rhombohedral Ga<sub>3</sub>PSb<sub>2</sub> in R3, No. 146, indium-for-gallium substitution (In<sub>Ga</sub>) (site 3 of 4), 1-in-24 replacement / HSE / computed widest gap near the Fermi level: 0.255 eV / computed gap between filled and empty levels: 0.255 eV
rhombohedral TaLaCa<sub>2</sub>O<sub>6</sub> in R-3, No. 148, neutral lanthanum antisite on the calcium site (La<sub>Ca</sub>), 30 atoms/cell / DD-PBE0 / computed widest gap near the Fermi level: 4.138 eV / computed gap between filled and empty levels: 1.890 eV / net spin moment of the cell: 1 μB / largest spin moment on one atom: 0.414 μB
monoclinic ZnS in Cm, No. 8, rhenium-for-zinc substitution (Re<sub>Zn</sub>) (site 3 of 5), 1-in-15 replacement / r2SCANh (remark: doubtful: a missing or small moment may come from starting with too little spin, or none) / computed widest gap near the Fermi level: 1.172 eV / computed gap between filled and empty levels: 0.000 eV / net spin moment of the cell: 1 μB / largest spin moment on one atom: 0.615 μB [experiment: undoped ZnS (zincblende, F-43m): band gap = 3.85 eV (19 K, measured value quoted from literature)]
TiMo2S5Se, sheet / GGA-PBEsol / computed widest gap near the Fermi level: 1.225 eV / computed gap between filled and empty levels: 0.029 eV
monoclinic C<sub>2</sub>HO<sub>2</sub> in P2<sub>1</sub>/m, No. 11, bromine-for-oxygen substitution (Br<sub>O</sub>) (site 4 of 4), 1-in-16 replacement / r2SCAN+D3(BJ) / computed widest gap near the Fermi level: 1.908 eV / computed gap between filled and empty levels: 1.081 eV
cubic ZrCa<sub>6</sub>Se<sub>8</sub> in Fm-3m, No. 225, neutral hydrogen interstitial (H<sub>i</sub>), 30 atoms/cell / HSE03 / computed widest gap near the Fermi level: 2.382 eV / computed gap between filled and empty levels: 0.000 eV
rhombohedral MoY<sub>3</sub>O<sub>6</sub> in R-3, No. 148, titanium-for-yttrium substitution (Ti<sub>Y</sub>), 16.7% Ti doping / rev-vdW-DF2+U (remark: doubtful) / computed widest gap near the Fermi level: 2.136 eV
SiGe in P-6m2, As substituting for Ge (site 1 of 3), 1 in 24 / B3PW91 / computed widest gap near the Fermi level: 0.244 eV / computed gap between filled and empty levels: 0.000 eV [experiment: Si0.5Ge0.5 (alloy, amorphous): optical gap = 1.45 eV (film, hydrogenated a-Si,Ge:H, about 50 at.% Ge, glow discharge, Tauc plot)]
Sr2TiPbO6 in P21/c, F substituting for O (site 2 of 3), 1 in 24 / r²SCAN / computed widest gap near the Fermi level: 1.568 eV / computed gap between filled and empty levels: 0.000 eV
tetragonal Al<sub>3</sub>Sc<sub>5</sub>N<sub>8</sub> in P4mm, No. 99, neutral aluminum antisite on the scandium site (Al<sub>Sc</sub>) (site 1 of 4), 32 atoms/cell / LDA / computed widest gap near the Fermi level: 0.370 eV / computed gap between filled and empty levels: 0.370 eV
trigonal BiB<sub>2</sub>O<sub>4</sub>F in P3<sub>2</sub>, No. 145 / HSE / computed widest gap near the Fermi level: 6.023 eV / computed gap between filled and empty levels: 6.023 eV [experiment: band gap = 4.43 eV (powder, 295 K, UV-Vis diffuse reflectance)]
tetragonal TlHg<sub>2</sub>LiS<sub>4</sub> in I-42m, No. 121, phosphorus-for-sulfur substitution (P<sub>S</sub>), 1-in-16 replacement / HSE / computed widest gap near the Fermi level: 1.051 eV / computed gap between filled and empty levels: 0.000 eV
monoclinic CoLi<sub>2</sub>GeS<sub>4</sub> in Pc, No. 7, arsenic-for-sulfur substitution (As<sub>S</sub>) (site 1 of 4), 1-in-16 replacement / HSE / computed widest gap near the Fermi level: 1.367 eV / computed gap between filled and empty levels: 1.367 eV / net spin moment of the cell: 13 μB / largest spin moment on one atom: 2.589 μB
monoclinic Al<sub>7</sub>N<sub>4</sub>P<sub>3</sub> in Cm, No. 8, oxygen-for-phosphorus substitution (O<sub>P</sub>) (site 3 of 3), 1-in-6 replacement / r2SCAN+D4 / computed widest gap near the Fermi level: 0.307 eV / computed gap between filled and empty levels: 0.000 eV
In5Ga2P5As2 in Cm, Zn substituting for Ga (next to 4 P), 1 in 6 / r²SCAN / computed widest gap near the Fermi level: 0.719 eV / computed gap between filled and empty levels: 0.000 eV
hexagonal Ca<sub>3</sub>NSb in P6<sub>3</sub>/mmc, No. 194, arsenic-for-antimony substitution (As<sub>Sb</sub>), 1-in-6 replacement / SCAN0 / computed widest gap near the Fermi level: 2.081 eV / computed gap between filled and empty levels: 2.081 eV
orthorhombic TiCaO<sub>3</sub> in Pnma, No. 62, magnesium-for-calcium substitution (Mg<sub>Ca</sub>), 1-in-8 replacement / GW (G0W0@r2SCAN) / computed widest gap near the Fermi level: 4.228 eV / computed gap between filled and empty levels: 4.228 eV [experiment: undoped TiCaO3 (Pnma): band gap = 3.5 eV (powder)]
tetragonal CuKO in I4/mmm, No. 139 / B1WC / computed widest gap near the Fermi level: 2.745 eV / computed gap between filled and empty levels: 2.745 eV
triclinic SiO<sub>2</sub> in P1, No. 1, niobium-for-silicon substitution (Nb<sub>Si</sub>) (site 2 of 4), 12.5% Nb doping / GW (G0W0@r2SCAN) (remark: doubtful) / computed widest gap near the Fermi level: 4.333 eV [experiment: undoped SiO2 (amorphous, fused silica): band gap = 9.0 eV (298 K)]
WO3 in P4/nmm / HSE / computed widest gap near the Fermi level: 1.696 eV / computed gap between filled and empty levels: 1.696 eV [experiment: WO3 (P21/c): band gap = 2.76 eV]
epsilon-InSe / r2SCAN+SOC / computed widest gap near the Fermi level: 0.798 eV / computed gap between filled and empty levels: 0.798 eV [experiment: band gap = 1.31 eV (4 K, near-band-edge photoluminescence peak)]
BaCuO6I in P312, neutral Li interstitial, 54-atom cell / r2SCAN+rVV10 / computed widest gap near the Fermi level: 0.978 eV / computed gap between filled and empty levels: 0.000 eV
cubic CdS in F-43m, No. 216, titanium-for-cadmium substitution (Ti<sub>Cd</sub>), 1-in-16 replacement / DD-RSH-CAM / computed widest gap near the Fermi level: 1.441 eV / computed gap between filled and empty levels: 1.116 eV [experiment: undoped CdS (cubic, F-43m): band gap = 2.5 eV (298 K)]
Ag2BiSbSe4 in Imma, I substituting for Se (next to 3 Ag, 1 Bi and 2 Sb), 1 in 16 / r²SCAN / computed widest gap near the Fermi level: 0.361 eV / computed gap between filled and empty levels: 0.000 eV